We ran TM on lithium orthoantimonate in I4/mmm, no. 139 (using the Li$_{3}$UO$_{4}$ cell parameters) and found that its mean electron mass is 0.50 electron masses. We ran r2SCAN meta-GGA on Ag$_{2}$Te$_{2}$Se in C2/m, no. 12 (-4.5% biaxial strain in (001), no Poisson relaxation) and found that its mean distance to the nearest neighbour is 2.692 Å, its shortest distance from Te to its first shell of neighbours is 2.652 Å and its longest distance from Te to its first shell of neighbours is 2.798 Å. We ran vdW-DF-cx on Mn2Fe3Ni5 in P4/mmm and found that its calculated band gap is 0.00 eV. We ran v2-sregTM on Hf$_{5}$MoCo$_{4}$ in P4/mmm, no. 123 ([100]–[001] shear strain: +1.5%) and found that its net moment is 0.33 μB per atom. When Mn$_{2}$CoGe in F$\bar{4}$3m, no. 216 is calculated with HSE06 hybrid DFT (remark: doubtful: the run may have ended in a false, metastable or unconverged electronic or spin state), the net moment is 2.25 μB per atom. Experimentally, it has a saturation moment per atom of 0.7475 μB (polycrystal, 5 K, SQUID). When Hf$_{2}$PdNi$_{3}$Al$_{2}$ in P3m1, no. 156 is calculated with vdW-DF2, the density of states within about 0.2 eV of the Fermi level is 0.617 states/eV per atom. We ran r2SCAN meta-GGA on HgCdSeTe in P$\bar{4}$m2, no. 115 and found that its lattice constant a is 4.521 Å, its lattice constant c is 12.62 Å, its density is 6.689 g/cm³ and its mean distance to the nearest neighbour is 2.740 Å. When Nb3ZrBi2P2 in P3m1 is calculated with r2SCAN+SOC, the energy of formation is -0.61 eV per atom.